{"formula": "tetragonal Ru3Ni2Cu", "sg": "P4mm", "xc": "DFT (r2SCAN)", "lattice constant a [Å]": 2.633, "lattice constant c [Å]": 10.70, "density [g/cm³]": 10.84, "mean distance to the nearest neighbour [Å]": 2.545, "shortest distance from Ni to its first shell of neighbours [Å]": 2.478, "longest distance from Ni to its first shell of neighbours [Å]": 2.633}
{"formula": "tetragonal W2N (ditungsten nitride)", "sg": "P42/mnm", "xc": "hybrid DFT (HSE06)", "volume [Å³/atom]": 12.3}
{"formula": "cubic VNi7", "sg": "Fm-3m", "xc": "DFT (PBEsol)", "volume [Å³/atom]": 10.6}
{"formula": "PbTiO3", "sg": "Amm2", "xc": "DFT (PBEsol)", "formation energy [eV/atom]": -2.41, "observed": "PbTiO3 (P4mm): formation enthalpy -1194 kJ/mol (298 K, Kubaschewski's thermochemical tables)"}
{"formula": "Rb2SeCl6", "sg": "Fm-3m", "xc": "vdW-DF-C09", "calculated band gap [eV]": 2.02}
{"formula": "tetragonal Cu2InGaS4", "sg": "I-42m", "xc": "PET-OMAD-S (machine-learned potential)", "lowest optical phonon at the zone centre (negative if imaginary) [cm⁻¹]": 68.67}
{"formula": "Pd (palladium)", "xc": "LAK", "density of states within about 0.2 eV of the Fermi level [states/eV per atom]": 2.348, "mean Fermi velocity [10⁵ m/s]": 2.578}
{"formula": "trigonal NaBaLaBr6", "sg": "P3", "case": "(0001) biaxial strain, ε = -0.5%", "xc": "DFT (r2SCAN)", "volume [Å³/atom]": 30.7}
{"formula": "rhombohedral Hf3Si3N8", "sg": "R3", "xc": "HSE06@PBE", "calculated band gap [eV]": 4.08}
{"formula": "trigonal Sr3Ga3Si2SbO14", "sg": "P321", "xc": "GW (G0W0 from r2SCAN)", "calculated band gap [eV]": 6.20}
{"formula": "orthorhombic Hf15Co", "sg": "Cmmm", "xc": "HSEsol", "density of states within about 0.4 eV of the Fermi level [states/eV per atom]": 1.047}
{"formula": "tetragonal AgMnAuAsTe4", "sg": "I-4", "xc": "PET-OMat-S (machine-learned potential)", "lowest optical phonon at the zone centre (negative if imaginary) [cm⁻¹]": 27.42}